DFT results

## AlGa2N3 (P3m1, trigonal), biaxially strained by +2% in the (0001) plane
GW (G0W0 from LDA) results
theoretical smallest direct gap: 3.391 eV
experimental value: AlGa2N3 (alloy, P63mc): band gap 4.09 eV (film, photoluminescence peak)

## InKSe2 (P-4m2, tetragonal)
DFT-PBEsol results
mean electron effective mass: 0.20 m_e

## rhombohedral perovskite AlBiO3
DFT-PBEsol results
volume: 11.0 Å³/atom

## HfZrO4 (P-4m2), +0.8% biaxial strain in the (001) plane
DFT (LDA) results
mean electron effective mass: 0.81 m_e

## Ni6PtFe (Pmm2, orthorhombic), biaxially strained by +1.5% in the (001) plane
EAM (force field) results
volume: 11.3 Å³/atom

## Ta2NbTi2Si5 (R3m, rhombohedral)
DFT-PBE results
density: 6.817 g/cm³
mean distance to the nearest neighbour: 2.556 Å
lattice constant a: 3.622 Å
lattice constant c: 44.45 Å
mean distance from the Nb site to its 6 nearest neighbours: 2.574 Å

## Hf4Bi2NaKO12 (Pmm2, orthorhombic), biaxially strained by -1% in the (100) plane
DFT-PBEsol results
theoretical smallest direct gap: 3.477 eV

## In4Te2SeS (P3m1, trigonal)
PBE+D3(BJ) results
elastic constant C44: 10.14 GPa
Poisson's ratio (Hill average): 0.284

## δ2-molybdenum mononitride
DFT-PBE results
elastic constant C33: 570.2 GPa
elastic constant C44: 77.25 GPa
Poisson's ratio (Hill average): 0.344
longitudinal speed of sound in a polycrystal: 7.426 km/s
transverse speed of sound in a polycrystal: 3.624 km/s
elastic Debye temperature: 559.9 K

## ZrNbRu2Si2 (Pm)
WC results
theoretical band gap: 0.00 eV

## Pb3SnSe4 (P4/mmm), +2.4% uniaxial strain along [110]
rSCAN results
energy relative to the unstrained cell: 6.130 meV/atom
uniaxial stress, positive in tension: 2.743 GPa

## L12 lanthanum tristannide (Pm-3m, cubic)
PBE+D3 results
bulk modulus: 58 GPa
experimental value: bulk modulus 51.5 GPa (295 K, from elastic constants of the neutron phonon dispersion)

## CuInW2O8 (P2)
PET-OMAD-S+D3(BJ) (machine-learned potential) results
bulk modulus: 149 GPa

## GaInSc4N6 (Pm, monoclinic)
DFT-PBEsol results
volume: 11.1 Å³/atom

## KScTi2O6 (Amm2), on the lattice of KScZr2O6
DFT-PBE results
theoretical smallest direct gap: 2.779 eV

## TaHfC2 (Cm, monoclinic)
PET-OMAD-S (machine-learned potential) results
volume: 11.5 Å³/atom

## TiAuCu2 (P4/mmm)
DFT-PBEsol results
net magnetic moment: 0.12 μB/atom

## Pt4GeSi3 (Pm, monoclinic), under uniaxial strain of +0.5% in the [010] direction
DFT-PBEsol results
lattice constant a: 5.616 Å
lattice constant b: 3.641 Å
lattice constant c: 5.960 Å
density: 12.77 g/cm³
mean distance to the nearest neighbour: 2.430 Å
shortest distance from Pt to its first shell of neighbours: 2.406 Å

## hexagonal Gd2O3 (P-3m1), +2% biaxial strain in the (0001) plane, other dimensions held
WC results
net magnetic moment: 2.80 μB/atom

## Cd2HgS3 (I-4m2), +2% biaxial strain in the (001) plane, other dimensions held
HSE06@PBE results
remark: doubtful: the k-mesh, or the interpolation on it, may be too coarse
theoretical band gap: 1.24 eV

## ZrGeSi2O8 (P2/m, monoclinic), biaxially strained by -2% in the (100) plane
DFT (LDA) results
mean electron effective mass: 0.72 m_e

## Mo2NbTaS8 (Pm, monoclinic), under uniaxial strain of -3.6% in the [010] direction
r2SCAN+D3(BJ) results
longest distance from Ta to its first shell of neighbours: 2.467 Å
mean transverse strain: 0.634 %

## HfPtS2Se2 (Pm), +1.5% shear strain between [010] and [100]
DFT (LDA) results
energy relative to the unstrained cell: 0.197 meV/atom
shear stress: 0.209 GPa

## rock-salt ErSb (Fm-3m)
RPBE results
density of states within about 0.2 eV of the Fermi level: 8.446 states/eV per atom
mean Fermi velocity: 0.379 10⁵ m/s
spin polarisation near the Fermi level: -96.29 %
largest spin moment on one atom: 2.615 μB
experimental value: ordered moment 7 μB (for Er)

## Cr3Ge (Pm-3n, cubic)
DFT-PBE results
volume: 12.0 Å³/atom

## NiPtFe2 (Pmmm, orthorhombic)
DFT (LDA) results
net magnetic moment: 1.54 μB/atom

## TiMgSe3 (Cm, monoclinic)
DFT-PBEsol results
formation energy: -1.05 eV/atom

## NiPtHf2Si4 (Pm, monoclinic)
SevenNet-l3i5 (machine-learned potential) results
formation energy: -0.56 eV/atom

## GaInSSe (P-3m1, trigonal)
DFT-PBE results
theoretical smallest direct gap: 0.635 eV

## Cu2CsCl3 (Cmcm, orthorhombic), biaxially strained by +4.5% in the (001) plane
DFT-r2SCAN results
theoretical band gap: 2.28 eV
experimental value: Cu2CsCl3 (Cmcm): optical gap 4.33 eV (film, 90 K, optical absorption)

## Fe3GaB (Pm-3m), no spin
SCAN results
remark: doubtful: it includes the strain energy of another functional's geometry
energy relative to the ferromagnetic start: 416.6 meV per Fe atom

## AlGa3P2As2 (Pm, monoclinic), biaxially strained by +1.6% in the (001) plane
PBE+D3 results
theoretical band gap: 0.95 eV